Simulation summary

Crystal & Space group & System & Theory & Volume per atom [Å^3/atom] & measured \\
\hline
GaAl2N2P & Cm & +2.4% biaxial strain in the (100) plane & r²SCAN & 13.9 & - \\
BaCO$_{3}$ & #155 & - & GGA-PBEsol & 16.8 & BaCO3 (Pnma): volume = 15.22 Å³/atom (diffraction) \\
B35 FeGe & - & - & HISS & 15.7 & FeGe (P213): volume = 12.89 Å³/atom (diffraction) \\
CaSc2O4 & Fd-3m & - & PET-MAD-S 1.6 (machine-learned potential) & 13.3 & CaSc2O4 (Pnma): volume = 12.20 Å³/atom (diffraction) \\
SrLaZn$_{3}$In & #156 & - & HSE & 26.3 & - \\
ErAuCu$_{4}$ & #216 & - & SevenNet-0 (machine-learned potential) & 14.9 & - \\
ScZrNi$_{2}$ & #123 & - & r2SCAN+rVV10 & 16.0 & - \\
FrRb$_{2}$Ag$_{3}$As$_{2}$ & #166 & - & PET-MAD-S 1.6 (machine-learned potential) & 31.8 & - \\